compound  symmetry  case  method  remark  result  measured
In₂NP  P3m1  (10-10) biaxial strain, ε = +1.6%  DFT (PBEsol)  -  density of states within about 0.2 eV of the Fermi level 0.131 states/eV per atom; energy relative to the unstrained cell 4.405 meV/atom; mean in-plane stress, positive in tension 2.261 GPa  -
LaYAl₂O₆  Fm-3m  -  SevenNet-l3i5 (machine-learned potential)  -  shear modulus (Hill average) 119.6 GPa; Young's modulus (Hill average) 299.0 GPa; elastic constant C11 323.7 GPa; elastic constant C12 137.3 GPa; elastic constant C44 141.3 GPa; Poisson's ratio (Hill average) 0.250  -
NbMn₁₀Bi₅  I422  -  DFT (PBE)  -  lattice constant a 10.51 Å; lattice constant c 5.573 Å  -
Ba₂ZrTiO₆  Fm-3m  -  rev-vdW-DF2  doubtful  hole mass (harmonic mean over directions) 1.137 m_e  -
BiSb₃Se₆  -  sheet  HSE06@PBE  -  electron affinity 4.62 eV  -
Ti₃Ge₂Si  P6₃/mmc  -  AM05  -  theoretical band gap 0.00 eV  -
Sn₇Si₃  Imm2  (001) biaxial strain, ε = +2%  DFT (PBEsol)  -  density of states within about 0.2 eV of the Fermi level 0.512 states/eV per atom; energy relative to the unstrained cell 3.300 meV/atom; mean in-plane stress, positive in tension 1.194 GPa  -
Mg2Br3I  P3m1  -  r2SCAN meta-GGA  -  mean electron effective mass 0.30 electron masses  -
Hg₂SSe  P3m1  -  DFT (PBE)  -  bulk modulus 45 GPa  -
C14 Laves phase TiFe₂  P6₃/mmc  (0001) biaxial strain, ε = -1.5%  EAM (force field)  -  volume 13.0 Å³ per atom  unstrained TiFe2 (P63/mmc): volume = 13.00 Å³/atom (diffraction)
NaLi₃H₄  Pmmm  +1.5% biaxial strain parallel to (100), zero out-of-plane strain  DFT (PBEsol)  -  theoretical band gap 3.05 eV  -
β-Cu₂HgI₄  -  -2.4% axial strain in the [110] direction  DFT-LDA  doubtful: the gap is so narrow that the bands may be inverted  mean electron effective mass 0.09 electron masses  -
CaPd2As2  I4/mmm  +2% biaxial strain in the (001) plane  SevenNet-l3i5 (machine-learned potential)  -  lowest optical phonon at the zone centre (negative if imaginary) -38.83 cm⁻¹  -
CoPt  Pm-3m  -  DFT (PBE)  -  formation energy 0.09 eV per atom  CoPt (P4/mmm): formation enthalpy = -26.8 kJ/mol (ordered)
Li₃AuI₄  I4/mmm  -  PET-MAD-S 1.6 (machine-learned potential)  without LO-TO splitting  highest zone-center phonon frequency 203 cm⁻¹  -
Na3LiFe4S8  P1  -  DFT (PBE)  -  net magnetic moment 0.00 μB per atom  -
ScZnAlO4  R3m  -3.6% biaxial strain in the (0001) plane, other dimensions held  r2SCAN meta-GGA  -  mean electron effective mass 0.46 electron masses  -
Sn3SiGe4  P-43m  +2.4% biaxial strain in the (001) plane, other dimensions held  optB88-vdW  -  density of states within about 0.2 eV of the Fermi level 0.031 states/eV per atom  -
GeHf₃O₈  C2  -  PET-OMat-S (machine-learned potential)  -  volume 27.9 Å³ per atom  -
NbMoSSe₃  P3m1  -  DFT (PBEsol)  -  density of states within about 0.2 eV of the Fermi level 0.481 states/eV per atom  -
Sn₃SeTe₂  P-3m1  -  DFT (PBEsol)  without LO-TO splitting  highest zone-center phonon frequency 142 cm⁻¹  -
AsPN2Cl4  Cm  +4.5% uniaxial strain along [010]  PBE+D3(BJ)  doubtful  hole mass (harmonic mean over directions) 3.673 m_e  -
AlSbO4  P3121  -3% biaxial strain in the (0001) plane  PBE+D4  -  theoretical band gap 2.63 eV  -
HfNbO₄  P-4m2  20 GPa  revPBE  -  density of states within about 0.2 eV of the Fermi level 0.659 states/eV per atom  -